Calculated properties

Calculations on CsCl-type RhZn with HSE06 hybrid DFT yield a volume of 13.4 Å³ per atom. Calculations on post-perovskite magnesium metagermanate ((010) in-plane biaxial strain of -1%) with DFT (PBEsol) yield a volume of 9.0 Å³ per atom. In the lab, unstrained MgGeO3 (C2/c) shows a volume of 10.88 Å³/atom (293 K, diffraction). Calculations on hexagonal TiLi2 (P6/mmm, hexagonal) with MACE-MPA-0 (machine-learned potential) yield a volume of 17.2 Å³ per atom. Calculations on orthorhombic GaIn4P2As3 (Imm2, orthorhombic) ((001) in-plane biaxial strain of +2%) with HISS yield a volume of 26.1 Å³ per atom. With r2SCAN+D3(BJ), we obtain for monoclinic AgBrCl (P21/m, monoclinic) (+2% uniaxial strain parallel to [010]) a volume of 25.8 Å³ per atom. Calculations on ZrNb3O6 (R-3) with DFT (PBEsol) yield a volume of 13.8 Å³ per atom. With PBE0, we obtain for monoclinic Al2Ga2NAs3 (Cm, monoclinic) a volume of 19.2 Å³ per atom. Calculations on Hf3TaCN3 (Pmmm) with DFT (PBEsol) yield a volume of 11.3 Å³ per atom. With optB88-vdW, we obtain for tetragonal BaCaLa2Cu (P4/mmm, tetragonal) a volume of 37.6 Å³ per atom. With HSE06 hybrid DFT, we obtain for Mg2GaSi (Amm2) (-1.5% uniaxial strain along [100]) a volume of 19.2 Å³ per atom. Calculations on monoclinic Zn2SnTe3Se (Cm, monoclinic) with HSE06 hybrid DFT yield a volume of 30.9 Å³ per atom. With PET-OMat-S (machine-learned potential), we obtain for L12 VPd3 (+1.5% uniaxial strain parallel to [111]) (remark: not the ground state) a volume of 14.9 Å³ per atom. Measurements on unstrained VPd3 (I4/mmm) find a volume of 14.34 Å³/atom (diffraction). Calculations on hexagonal Al2Ge (P63/mmc, hexagonal) with SCAN+rVV10 yield a volume of 21.9 Å³ per atom. Calculations on trigonal Sc3As2S (P-3m1, trigonal) with DFT-LDA yield a volume of 18.3 Å³ per atom. Calculations on tetragonal B2NP (P-4m2, tetragonal) ((110) in-plane biaxial strain of -1.5%) with PET-OMat-S (machine-learned potential) yield a volume of 8.4 Å³ per atom. With r2SCAN meta-GGA, we obtain for orthorhombic Ba2ScAsS3O3 (Fmm2, orthorhombic) a volume of 19.5 Å³ per atom. Calculations on cubic CdO2 (Pa-3) (-3.6% biaxial strain in the (110) plane) with r2SCAN+D3(BJ) yield a volume of 12.0 Å³ per atom. With MACE-MPA-0 (machine-learned potential), we obtain for trigonal As3GaN4 (P3m1, trigonal) a volume of 15.4 Å³ per atom. With DFT-LDA, we obtain for tetragonal CaIrRuSn2 (I-4m2, tetragonal) a volume of 21.1 Å³ per atom. Calculations on orthorhombic Sn4SiGe3 (Pmm2, orthorhombic) with SevenNet-l3i5 (machine-learned potential) yield a volume of 28.8 Å³ per atom. Calculations on fcc metallic silver with HSE06 hybrid DFT yield a volume of 17.7 Å³ per atom. Measurements on Ag (Fm-3m) find a volume of 16.87 Å³/atom (diffraction). With SCAN, we obtain for hexagonal WMoSi2 (P-6m2, hexagonal) a volume of 14.6 Å³ per atom. With DFT (PBEsol), we obtain for tetragonal Na2TlPO4 (I-42m, tetragonal) a volume of 14.4 Å³ per atom. Calculations on monoclinic KAg2PO3S (Cm, monoclinic) with r2SCAN meta-GGA yield a volume of 16.3 Å³ per atom.